First-principles data

1. 4H-SnSe₂, sheet, number of layers: 1: HSE06@PBE ionization energy 6.40 eV
2. Cr₂ICl₂Br₃, sheet: DFT (r2SCAN) (remark: doubtful) ionization energy 6.83 eV
3. PbSO₃ (Pnma, no. 62), (001) surface plane, 6.8 Å thin film: DFT (LDA) ionization energy 6.33 eV
4. GaS, sheet: SCAN ionization energy 6.55 eV
5. beta-AlGaO₃, (100) surface plane, 15.7 Å thin film: revPBE ionization energy 6.80 eV
6. 3R-ZrCl₂, sheet, 2-layer slab: DFT (LDA) ionization energy 4.18 eV
7. SnPbSeTe (P4/nmm), (100) surface, 6.6 Å film: hybrid DFT (HSE06) ionization energy 4.50 eV
8. zinc-blende GaP, (110) surface plane, 3.9 Å thin film: r2SCAN+rVV10 ionization energy 5.82 eV; vs measured: ionisation energy 6.01 eV ((110) face)
9. rubidium gallium fluoride RbGaF₄, (100) film, roughly 7 angstroms thick, using the ordered phase's crystallographic axes, outermost fluorine atoms replaced by chlorine: DFT (LDA) ionization energy 8.19 eV
10. InScO3 (R3c), (11-20) surface, 10.9 Å film: hybrid DFT (HSE06) ionization energy 7.51 eV
11. SnGe₂SeTe₂ (P3m1, no. 156), (112̄0) surface plane, 6.3 Å thin film: HSE06@PBE ionization energy 4.73 eV
12. yttrium niobium oxide YNbO₄ (P2/c, no. 13), (001) surface plane, 7.9 Å thin film: DFT (PBEsol) ionization energy 7.21 eV
13. In2GaSb3 (P3m1), (11-20) surface, 6.8 Å film: DFT (PBEsol) ionization energy 4.63 eV
14. Li2VAlO4 (Pmmn), (100) surface, 4.0 Å film: DFT (PBEsol) ionization energy 2.68 eV
15. γ-GaSe, sheet, number of layers: 1: rVV10 ionization energy 5.93 eV; vs measured: GaSe (phase not stated): ionisation energy 5.4 eV
16. rock-salt NaCl, (001) surface plane, 8.4 Å thin film: DFT (PBEsol) ionization energy 6.70 eV; vs measured: NaCl (Fm-3m): ionisation energy 8.54 eV (photoelectric threshold)
17. sylvite (KCl), (001) surface plane, 9.4 Å thin film: PBE+D3(BJ) ionization energy 6.21 eV; vs measured: KCl (Fm-3m): ionisation energy 8.6 eV (slow-electron absorption)
18. SiGeO₄ (Cmmm, no. 65), (100) surface plane, 9.2 Å thin film: DFT (PBE) ionization energy 7.79 eV
19. W₂S₃Se (Cm, no. 8), sheet, 3-layer slab: r2SCAN+rVV10 (remark: doubtful) ionization energy 5.72 eV
20. IrSbS (Pmn21), (100) surface, 3.8 Å film: DFT (LDA) ionization energy 4.99 eV
21. hexagonal La₂O₃ (P3̄m1, no. 164), (0001) surface plane, 18.1 Å thin film: HSE06@PBE ionization energy 6.57 eV
22. bismuth telluride Bi₂Te₃, sheet: DFT (PBEsol) ionization energy 5.39 eV
23. aluminum gallium arsenide Al₂GaAs₃ (P3m1, no. 156), (112̄0) surface plane, 6.0 Å thin film: DFT (PBE) ionization energy 5.28 eV
24. α-Pb₃SO₆, sheet, 2-layer slab: optB88-vdW ionization energy 6.53 eV